DFT results

DFT-HSE06 gives GeSb2Se2Te2 (space group R-3m) (+2% biaxial strain in the (10-10) plane) a computed band gap of 0.00 eV.
DFT-HSE06 predicts that Mo6B2Ge (space group P312) has a volume of 14.8 Å³/atom.
optB88-vdW predicts that Cs3TlF4 (space group R3m) has a hole mass (harmonic mean over directions) of 0.982 m_e, a shear modulus (Hill average) of 10.18 GPa, a Young's modulus (Hill average) of 27.49 GPa, an elastic constant C11 of 44.80 GPa and an elastic constant C12 of 23.94 GPa.
DFT-r2SCAN gives Zn₂SnGeSb₄ (space group I-4) (remark: without LO-TO splitting) a highest zone-center phonon of 216 cm-1.
revPBE0 gives HgS (space group R3m) a computed band gap of 1.13 eV. In the lab, HgS (P3221) shows a band gap of 2.0 eV.
MACE-MPA-0 (machine-learned potential) predicts that Mg₂ZrO₄ (space group Imma) has a volume of 12.2 Å³/atom.
DFT-r2SCAN gives Ga₃NAs₂ (space group I-4m2) a volume of 18.4 Å³/atom.
DFT-r2SCAN gives BaPdNiAl (space group R3m) a resistivity times mean free path, ρλ (along c) of 44.49 10⁻¹⁶ Ω m².
r²SCAN+rVV10 gives NbPt₂S₂Se₄ (space group P3m1) a density of 7.543 g/cm³, a mean distance to the nearest neighbour of 2.491 Å, a lattice constant a of 3.599 Å, a lattice constant c of 16.94 Å and a mean distance from the Nb site to its 6 nearest neighbours of 2.574 Å.
DFT-r2SCAN gives Cu₂ZrCl₆ (space group R-3) a computed band gap of 1.79 eV.
DFT (LDA) gives ZrSi2Ge (space group I4/mmm) (on the lattice of ZrGa2Ge) a density of states within about 0.2 eV of the Fermi level of 0.523 states/eV per atom and a mean Fermi velocity of 5.726 10⁵ m/s.
B3PW91 gives B20 RuGe (space group P213) (+1.5% biaxial strain in the (111) plane) (remark: doubtful) a computed band gap of 0.97 eV. As measured, unstrained RuGe (B20 cubic, P213) has a band gap of 0.15 eV (ceramic, electrical resistivity).
optB88-vdW predicts that Mn₃AuN (space group P-4m2) has a computed band gap of 0.00 eV.
DFT-r2SCAN predicts that Sr₂AuO₂Br (space group R-3m) (with the lattice vectors of Ba₂AuO₂Br) (remark: without LO-TO splitting) has a highest zone-center phonon of 565 cm-1.
mBEEF predicts that Cd₂SnSiP₄ (space group I-4) (biaxially strained by -2.4% in the (110) plane) has an energy relative to the unstrained cell of 12.67 meV/atom and a mean in-plane stress, positive in tension of -3.462 GPa.
DFT-PBEsol predicts that LiCd₂AlSe₄ (space group I-4) (at p = 4 GPa) has a volume of 23.4 Å³/atom.